First-principles data

RbSnIO6 [P6322, No. 182] was studied in r2SCAN+rVV10, where its bulk modulus equals 57 GPa.
Within DFT-r2SCAN, Rb3LaF6 [P-3m1] is found to have a formation energy of -3.50 eV/atom.
Within DFT-PBEsol, V15Bi [Fm-3, No. 202] is found to have a formation energy of 0.04 eV/atom.
LiCoNbO4 [Imma, No. 74] was studied in r2SCAN+U, where its net magnetic moment equals 0.00 μB/atom.
GdAgZnP2 [P3m1] was studied in DFT-r2SCAN, where its bulk modulus equals 88 GPa.
Within DFT-r2SCAN, TiFe2Ni [F-43m] is found to have a formation energy of -0.15 eV/atom.
Within GW (G0W0@r2SCAN), CsTaF6 (cesium hexafluorotantalate) [Fm-3m, No. 225] is found to have a calculated band gap of 11.85 eV.
Rh2O3 (rhodium(III) oxide) [R-3c, No. 167] was studied in DFT-HSE06, where its calculated least direct gap equals 2.72 eV. As measured, Rh2O3 (III, Pbca) has a band gap of 1.2 eV.
RbCaAlF6 [F-43m, No. 216] was studied in DD-r2SCANH with spin-orbit coupling, where its excess of the least direct gap over the band gap by DD-r2SCANH equals 0.00 eV.
BaRuSbF [P4/nmm] (no spin) was studied in DFT-r2SCAN, where its formation energy equals -1.92 eV/atom.
Within DFT-r2SCAN, EuNbN2 [Fd-3m] is found to have a net magnetic moment of 1.66 μB/atom.
Within r2SCAN+U, VW2O6 [P42/mnm, No. 136] is found to have a density of 8.50 g/cm³.
Within DFT-r2SCAN, LuPa2Sc2Pt5 [P21/m, No. 11] is found to have a volume of 20.6 Å³/atom.
Within DFT-r2SCAN, Sr5Cr4O9 [Immm] is found to have a density of 5.22 g/cm³.
HgI2 [Cmc21] was studied in r2SCAN+D4, where its lattice energy equals 77.9 kJ/mol.
Sr2NiO3Cl [P4/nmm, No. 129] was studied in r2SCAN+U (remark: the magnetic order is undecided), where its largest atomic moment equals 1.20 μB, its magnetisation equals 0.11 T, its size of the spin polarisation at Fermi level equals 100 % and its lead of parallel spins over the best other order equals 0.0 meV per magnetic atom.
Within DFT-r2SCAN, CaGeF6 [P42/mcm, No. 132] is found to have a calculated band gap of 6.96 eV.
NaCl3 (sodium trichloride) [Pnma, No. 62] was studied in DFT-r2SCAN, where its net magnetic moment equals 0.00 μB/atom.
Within DFT-PBE, BaSrCu2O4 [I4/mmm, No. 139] is found to have a calculated band gap of 0.00 eV.
LiBSe2 [I-42d] was studied in DFT-r2SCAN, where its calculated least direct gap equals 2.43 eV.
Within DFT-r2SCAN, FrCsSe2 [P-62m, No. 189] is found to have a net magnetic moment of 0.00 μB/atom.
Within DFT-r2SCAN, Hf2NiIrH2 [P-1, No. 2] is found to have a net magnetic moment of 0.00 μB/atom.
Within DFT-r2SCAN, Ag2ZrGe2O7 [P-1, No. 2] is found to have a volume of 13.8 Å³/atom.
Within DFT-PBE, BaMg2Sn2 [P4/nmm] is found to have a net magnetic moment of 0.00 μB/atom.
V4W3Os5 [P4/mmm] was studied in DFT-r2SCAN, where its volume equals 14.3 Å³/atom.
CoF2 (cobalt(II) fluoride) [P42/mnm, No. 136] was studied in r2SCAN+U, where its volume equals 11.7 Å³/atom. When CoF2 (P42/mnm) is measured, the volume is 11.68 Å³/atom (diffraction).
ZnMn2Te4 [Fd-3m, No. 227] was studied in DFT-r2SCAN, where its volume equals 27.4 Å³/atom.
Within DFT-r2SCAN, EuCuSb [P63/mmc] is found to have a largest atomic moment of 6.88 μB, a magnetisation of 1.10 T, a size of the spin polarisation at Fermi level of 95 % and a lead of parallel spins over the best other order of 9 meV per magnetic atom. Measurements on EuCuSb (P63/mmc) find a saturation moment per atom of 2.067 μB (hexagonal ABC-type layered, single crystal, 2 K, magnetisation).
Within a learned potential, on a structure that the potential relaxed and DFT didn't, Ni2Al3V5O20 [Cmcm, No. 63] is found to have a volume by a learned potential, on a structure that it relaxed and DFT didn't of 10.77 Å³ per atom, a formation energy by a learned potential, on a structure that it relaxed and DFT didn't of -2.377 eV per atom and an energy above rivals by a learned potential, on a structure that it relaxed and DFT didn't of 55 meV per atom.
Within DFT-HSE06, Te2O5 (ditellurium pentoxide) [P21, No. 4] is found to have a calculated band gap of 3.16 eV.
Within DFT-r2SCAN, MnSnO3 [R3c] is found to have a bulk modulus of 183 GPa. In the lab, MnSnO3 (perovskite, Pnma) shows a bulk modulus of 196 GPa (powder, isothermal, high-pressure phase, extrapolated to zero pressure, K' assumed 4, diamond anvil cell XRD).
Within DFT-r2SCAN, UTc2Si2 [I4/mmm, No. 139] is found to have a volume of 17.0 Å³/atom.